First-principles data

[PBEsol] Co3AgNi4 (space group P4/mmm, #123), keeping the Co3CuNi4 lattice: net magnetic moment = 0.91 μB/atom
[PBEsol] NiCo3Ag3Cu (space group P-4m2, #115): net magnetic moment = 0.68 μB/atom
[r2SCAN] Fe5Pt4Pd (space group Pmmm, #47): net magnetic moment = 1.80 μB/atom
[HSE06] SrVF6 (space group R-3m, #166), ferromagnetic (10-10) sheets with alternating magnetization: net magnetic moment = 0.00 μB/atom
[r2SCAN] Ag7Ni2 (space group I4/mmm, #139), initial space group: Immm: net magnetic moment = 0.12 μB/atom
[vdW-DF2] tetrataenite (NiFe): net magnetic moment = 1.70 μB/atom; vs measured: NiFe (alloy, Fm-3m): saturation moment per atom 1.64 μB (magnetic induction)
[PBEsol+SOC] CoC4N2H4Br2 (space group Cmmm, #65): net magnetic moment = 0.22 μB/atom
[BLYP] shandite Co3Sn2S2: net magnetic moment = 0.14 μB/atom; vs measured: saturation moment per atom 0.13 μB (shandite)
[r2SCAN] Hg5CrNi2O8 (space group P4/mmm, #123): net magnetic moment = 0.40 μB/atom
[r2SCAN] Mn4TaNbO9 (space group P3c1): net magnetic moment = 1.33 μB/atom
[HSE06] NiAlCl6 (space group C2/m, #12), +4.5% biaxial (100) strain at constant perpendicular cell length: net magnetic moment = 0.12 μB/atom
[r2SCAN] ScHf2Fe9 (space group R-3m, #166): net magnetic moment = 1.46 μB/atom
[HSE06] Hf2MnPt9 (space group P4/mmm, #123), ferromagnetic (001) sheets with alternating magnetization: net magnetic moment = 0.00 μB/atom
[r2SCAN] Gd2Mn2O7 (space group C2/m, #12): net magnetic moment = 1.82 μB/atom
[rVV10] AgCuNiSn (space group Pmmm, #47), keeping the AgCuPdSn lattice: net magnetic moment = 0.00 μB/atom
[LDA] Tl2FeFCl3 (space group Immm, #71) (remark: not the ground state): net magnetic moment = 0.57 μB/atom